Crystal	Symmetry	System	experiment	Method	Remark	Mean atomic volume [Å³/atom]
PbSiGe₂	P3m1	under biaxial strain of -0.8% in the (0001) plane	-	DFT (PBE)	-	27.0
Fe4CoNi	Pm	-	-	DFT (PBEsol)	-	11.1
FeMnPtNi	Pmmm	-	-	PET-OMat-S (machine-learned potential)	not the ground state	12.9
Nb₂Mo₂Se₅S	Pm	under biaxial strain of +1.6% in the (001) plane	-	PET-OMAD-S (machine-learned potential)	-	18.8
ordered Al₀.₆₂₅Ga₀.₃₇₅N	P4̄	-	-	PET-OMat-S (machine-learned potential)	-	11.1
Ga₃B₃N₄P₂	P3m1	-	-	rev-vdW-DF2	-	12.0
WMoS₂Se₂	P6̄m2	at a pressure of 4 GPa	-	SevenNet-l3i5+D3(BJ) (machine-learned potential)	-	17.5
orthorhombic Ni₃Sb	-	[001] axis strained uniaxially by -2%	unstrained Ni3Sb (Pmmn): volume 13.02 Å³/atom (diffraction)	PET-OMAD-S (machine-learned potential)	-	12.4
WMo3N4	P-3m1	-	-	DFT-LDA	-	9.7
NaPd₃	I4/mmm	under biaxial strain of +3% in the (001) plane	-	PET-OMat-S (machine-learned potential)	-	16.5
PtNi₅	Pmmm	[001] axis strained uniaxially by -3%	-	PET-OMat-S (machine-learned potential)	-	11.6
Ca₂PbSnO₆	P4/mmm	-	-	DFT (PBE)	-	14.4